formula  space group  system  experiment  method  remark  result
ordered Ga0.2Al0.8As  Imm2  arsenic-site germanium (Ge_{As}) (next to 3 Al and 1 Ga), 10% Ge doping  -  GGA-PBE  -  calculated maximum bandgap in the neighbourhood of the Fermi energy 0.985 eV; calculated ε(lowest unoccupied) − ε(highest occupied) 0.000 eV
ordered Hf0.25Zr0.75O2  Pmm2  oxygen-site phosphorus (P_{O}) (site 6 of 6), 1/16 substitution  -  GGA-PBE  doubtful: the moment doesn't fit the electron count, so bands are partly filled on this k-mesh  calculated maximum bandgap in the neighbourhood of the Fermi energy 1.396 eV; calculated ε(lowest unoccupied) − ε(highest occupied) 0.000 eV
ordered Sc0.75In0.25N  I4/mmm  -  -  HSE  -  calculated maximum bandgap in the neighbourhood of the Fermi energy 1.638 eV; calculated ε(lowest unoccupied) − ε(highest occupied) 1.638 eV
B2AsSb  R3m  neutral arsenic vacancy (V_{As}), 28 atoms/cell  -  revPBE  doubtful  calculated maximum bandgap in the neighbourhood of the Fermi energy 0.317 eV
Li2SnN2  P-3m1  neutral tin vacancy (V_{Sn}), 45 atoms/cell  -  GGA-PBE  -  calculated maximum bandgap in the neighbourhood of the Fermi energy 1.388 eV; calculated ε(lowest unoccupied) − ε(highest occupied) 0.000 eV
Ba2TiPbO6  P4mm  titanium-site aluminum (Al_{Ti}), 1/4 substitution  -  GGA-PBE  -  calculated maximum bandgap in the neighbourhood of the Fermi energy 1.245 eV; calculated ε(lowest unoccupied) − ε(highest occupied) 0.000 eV
Ba2AlNbO6  P4/mmm  -  -  GGA-PBE  -  calculated maximum bandgap in the neighbourhood of the Fermi energy 0.388 eV; calculated ε(lowest unoccupied) − ε(highest occupied) 0.388 eV
Ta2Se5  Pbam  -  -  revTPSS  -  calculated maximum bandgap in the neighbourhood of the Fermi energy 0.236 eV; calculated ε(lowest unoccupied) − ε(highest occupied) 0.236 eV
Mg3Zn2O5  I4/mmm  Cd substituting for Mg (site 1 of 2), 1 in 15  -  DFT-LDA  -  calculated maximum bandgap in the neighbourhood of the Fermi energy 2.168 eV; calculated ε(lowest unoccupied) − ε(highest occupied) 2.168 eV
beta-Si3N4  -  nitrogen-site sulfur (S_{N}) (site 1 of 2), 1/16 substitution  undoped Si3N4 (amorphous): band gap 5.0 eV (approximate value)  GGA-PBEsol  -  calculated maximum bandgap in the neighbourhood of the Fermi energy 2.294 eV; calculated ε(lowest unoccupied) − ε(highest occupied) 0.000 eV
4H-ZnS  P63mc  zinc-site indium (In_{Zn}) (site 1 of 2), 25% In doping  undoped ZnS (4H, P63mc): band gap 3.85 eV  MS2  doubtful  calculated maximum bandgap in the neighbourhood of the Fermi energy 0.727 eV
rock-salt BaS  Fm-3m  -  band gap 3.81 eV (an indirect gap, at an unstated temperature)  B3LYP  -  calculated maximum bandgap in the neighbourhood of the Fermi energy 3.547 eV; calculated ε(lowest unoccupied) − ε(highest occupied) 3.547 eV
In2Al2P3As  R3m  Zn substituting for Al (next to 3 As and 1 P), 1 in 8  -  GGA-PBE  -  calculated maximum bandgap in the neighbourhood of the Fermi energy 1.081 eV; calculated ε(lowest unoccupied) − ε(highest occupied) 0.000 eV
HfTi3O8  Cm  -  -  WC  -  calculated maximum bandgap in the neighbourhood of the Fermi energy 2.295 eV; calculated ε(lowest unoccupied) − ε(highest occupied) 2.295 eV
MoAsBr  -  S substituting for Br in a sheet, 1 in 12  -  HSEsol  -  calculated maximum bandgap in the neighbourhood of the Fermi energy 0.931 eV; calculated ε(lowest unoccupied) − ε(highest occupied) 0.431 eV; maximum atom-resolved spin moment 0.158 μB
TiPtSi  F-43m  -  -  HSE  -  calculated maximum bandgap in the neighbourhood of the Fermi energy 1.624 eV; calculated ε(lowest unoccupied) − ε(highest occupied) 1.624 eV
ordered Si0.5Ge0.5O2  Cmmm  -  -  PBE0@PBE  -  calculated maximum bandgap in the neighbourhood of the Fermi energy 5.402 eV; calculated ε(lowest unoccupied) − ε(highest occupied) 5.402 eV
Sn4Ge2Se3Te3  Pm  -  -  r2SCANh  -  calculated maximum bandgap in the neighbourhood of the Fermi energy 0.698 eV; calculated ε(lowest unoccupied) − ε(highest occupied) 0.698 eV
La2ReO5  P4/n  neutral Li interstitial, 32-atom cell  -  GGA-PBEsol  -  calculated maximum bandgap in the neighbourhood of the Fermi energy 0.860 eV; calculated ε(lowest unoccupied) − ε(highest occupied) 0.000 eV
ordered Ga0.5Al0.5N  P3m1  neutral interstitial hydrogen (H_{i}), 36 atoms/cell  -  PBE+D4  -  calculated maximum bandgap in the neighbourhood of the Fermi energy 2.434 eV; calculated ε(lowest unoccupied) − ε(highest occupied) 0.000 eV
TiSi5C6  P3m1  -  -  HSE  -  calculated maximum bandgap in the neighbourhood of the Fermi energy 1.623 eV; calculated ε(lowest unoccupied) − ε(highest occupied) 1.623 eV
KNbO3  Pm  -  -  GGA-PBE  -  calculated maximum bandgap in the neighbourhood of the Fermi energy 1.477 eV; calculated ε(lowest unoccupied) − ε(highest occupied) 1.477 eV
Na3OCl  Pm-3m  -  -  HSE06@PBE  -  calculated maximum bandgap in the neighbourhood of the Fermi energy 3.725 eV; calculated ε(lowest unoccupied) − ε(highest occupied) 3.725 eV
LuIn2GaO6  R3  neutral Lu interstitial, 40-atom cell  -  r²SCAN  -  calculated maximum bandgap in the neighbourhood of the Fermi energy 2.219 eV; calculated ε(lowest unoccupied) − ε(highest occupied) 0.000 eV
TiSnS4  P-3m1  Br substituting for S (next to 3 Ti), under -1.2% of biaxial strain in the (0001) plane, 1 in 16  -  GGA-PBE  -  calculated maximum bandgap in the neighbourhood of the Fermi energy 0.404 eV; calculated ε(lowest unoccupied) − ε(highest occupied) 0.000 eV
ScIn3Al2N6  P3m1  neutral antisite aluminum on the indium sublattice (Al_{In}) (site 3 of 3), 36 atoms/cell  -  B3LYP  -  calculated maximum bandgap in the neighbourhood of the Fermi energy 2.442 eV; calculated ε(lowest unoccupied) − ε(highest occupied) 2.442 eV
Ba2AlSbO6  P4/mmm  neutral oxygen vacancy (V_{O}) (next to 1 Al and 1 Sb), 30 atoms/cell  -  HSE  -  calculated maximum bandgap in the neighbourhood of the Fermi energy 2.189 eV; calculated ε(lowest unoccupied) − ε(highest occupied) 2.189 eV
Y2TaNbO8  P2  oxygen-site nitrogen (N_{O}) (site 3 of 4), 6.25% N doping  -  HSE06@PBE  -  calculated maximum bandgap in the neighbourhood of the Fermi energy 2.697 eV; calculated ε(lowest unoccupied) − ε(highest occupied) 2.017 eV; net magnetic moment of the simulation cell (spin only) 1 μB; maximum atom-resolved spin moment 0.251 μB
KCrAs2S7  C2  -  -  r2SCAN+rVV10  -  calculated maximum bandgap in the neighbourhood of the Fermi energy 1.214 eV; calculated ε(lowest unoccupied) − ε(highest occupied) 1.214 eV
ordered In0.4Ga0.6N  Cm  -  In0.4Ga0.6N (alloy, P63mc): band gap 2.05 eV (film, optical transmission)  HSE  -  calculated maximum bandgap in the neighbourhood of the Fermi energy 1.288 eV; calculated ε(lowest unoccupied) − ε(highest occupied) 1.288 eV
ordered In0.75Ga0.25P  P-43m  phosphorus-site tellurium (Te_{P}), 6.25% Te doping  In0.75Ga0.25P (P63mc): band gap 1.6 eV (nanostructure, 10 K, photoluminescence assigned to band-to-band emission)  r²SCAN  -  calculated maximum bandgap in the neighbourhood of the Fermi energy 1.069 eV; calculated ε(lowest unoccupied) − ε(highest occupied) 0.000 eV
cubic ZnIn2S4  Fd-3m  neutral interstitial lithium (Li_{i}), 28 atoms/cell  undoped ZnIn2S4 (spinel, Fd-3m): band gap 2.4 eV (80 K, photoluminescence and resonant Raman)  PBE+D3(BJ)  -  calculated maximum bandgap in the neighbourhood of the Fermi energy 1.103 eV; calculated ε(lowest unoccupied) − ε(highest occupied) 0.000 eV